hybrid DFT (HSE06) gives HfSiC$_{2}$ (P6$_{3}$mc) (pressure: 5 GPa) a calculated smallest valence-to-conduction band gap at the same k-point of 1.777 eV.
DFT-PBEsol predicts that Hf$_{2}$PbSrO$_{6}$ (Imm2) (under uniaxial strain of +1% in the [001] direction) has a calculated smallest valence-to-conduction band gap at the same k-point of 3.549 eV.
rMGGAC predicts that AlBAs2 (P-4m2) (+1.6% uniaxial strain along [001], other dimensions held) has a calculated smallest valence-to-conduction band gap at the same k-point of 1.473 eV.
DFT (r2SCAN) gives HgCd$_{2}$Mg$_{3}$S$_{6}$ (P3m1) a calculated smallest valence-to-conduction band gap at the same k-point of 1.502 eV.
MS2 gives AlSeI (C2/m) a calculated smallest valence-to-conduction band gap at the same k-point of 2.265 eV.
hybrid DFT (HSE06) predicts that ordered In$_{0.25}$Ga$_{0.75}$P (P3m1) has a calculated smallest valence-to-conduction band gap at the same k-point of 1.725 eV.
SCAN0 gives Mg$_{2}$K$_{2}$Si$_{2}$O$_{7}$ (P$\bar{3}$1m) (pressure: 1.5 GPa) a calculated smallest valence-to-conduction band gap at the same k-point of 8.380 eV.
DD-r2SCANH predicts that Li$_{3}$N (Pm$\bar{3}$m) (under uniaxial strain of +2% in the [001] direction) has a calculated smallest valence-to-conduction band gap at the same k-point of 3.077 eV.
r2SCAN0 predicts that In$_{3}$BP$_{4}$ (P$\bar{4}$m2) has a calculated smallest valence-to-conduction band gap at the same k-point of 1.770 eV.
DD-r2SCANH predicts that Mg2H2O3 (P-3m1) (-1% uniaxial strain along [11-20]) has a calculated smallest valence-to-conduction band gap at the same k-point of 8.122 eV.
GAM gives chalcopyrite MgSiP$_{2}$ a calculated smallest valence-to-conduction band gap at the same k-point of 1.840 eV. As measured, MgSiP2 (I-42d) has a band gap of 2.03 eV (chalcopyrite).
GW (G₀W₀@HSE06) gives CdZn3S2Se2 (R3m) a calculated smallest valence-to-conduction band gap at the same k-point of 2.202 eV.
M05-2X predicts that InHI (Immm) has a calculated smallest valence-to-conduction band gap at the same k-point of 4.144 eV.
hybrid DFT (HSE06) predicts that periclase (MgO) (under uniaxial strain of -0.8% in the [110] direction) has a calculated smallest valence-to-conduction band gap at the same k-point of 6.571 eV. In the lab, unstrained MgO (Fm-3m) shows a band gap of 7.77 eV (reflectance).
hybrid DFT (HSE06) predicts that In$_2$AlGaP$_3$As (Cm) ((010) plane strained biaxially by +1%) has a calculated smallest valence-to-conduction band gap at the same k-point of 1.613 eV.
DFT-PBEsol predicts that SiO$_{2}$ (I$\bar{4}$2d) (+3% strain along [110], no Poisson relaxation) has a calculated smallest valence-to-conduction band gap at the same k-point of 5.709 eV. As measured, unstrained SiO2 (P42/mnm) has an optical gap of 8.75 eV (single crystal, 290 K, optical absorption threshold).
hybrid DFT (HSE06) predicts that ordered Mg$_{0.5}$Zn$_{0.5}$Se (P3m1) (pressure: 4.5 GPa) has a calculated smallest valence-to-conduction band gap at the same k-point of 3.042 eV.
HISS gives β-Y$_{2}$Si$_{2}$O$_{7}$ (biaxially strained by +2% in the (001) plane) a calculated smallest valence-to-conduction band gap at the same k-point of 7.253 eV.
hybrid DFT (HSE06) gives ZnCdGeSe$_{4}$ (I$\bar{4}$) (under uniaxial strain of -2.4% in the [100] direction) a calculated smallest valence-to-conduction band gap at the same k-point of 1.824 eV.
hybrid DFT (HSE06) gives zinc-blende ZnS (F-43m) (+0.5% biaxial strain in the (111) plane) a calculated smallest valence-to-conduction band gap at the same k-point of 3.332 eV. When unstrained ZnS (sphalerite, F-43m) is measured, the band gap is 3.6 eV (at Γ).
r2SCANh predicts that AlGa$_{3}$P$_{2}$As$_{2}$ (Fmm2) has a calculated smallest valence-to-conduction band gap at the same k-point of 2.216 eV.
hybrid DFT (HSE06) predicts that AlZnPO (Pca2$_{1}$) has a calculated smallest valence-to-conduction band gap at the same k-point of 2.378 eV.
PBEsol+D3 predicts that Mg5SeTe4 (I-4m2) (-1% biaxial strain in the (001) plane) has a calculated smallest valence-to-conduction band gap at the same k-point of 2.352 eV.
hybrid DFT (HSE06) predicts that Ga$_{3}$In$_{4}$P$_{3}$As$_{4}$ (R3m) (under uniaxial strain of +1.5% in the [0001] direction) has a calculated smallest valence-to-conduction band gap at the same k-point of 0.591 eV, a ΔE vs. the undeformed cell of 2.138 meV per atom and a uniaxial stress (tension positive) of 1.834 GPa.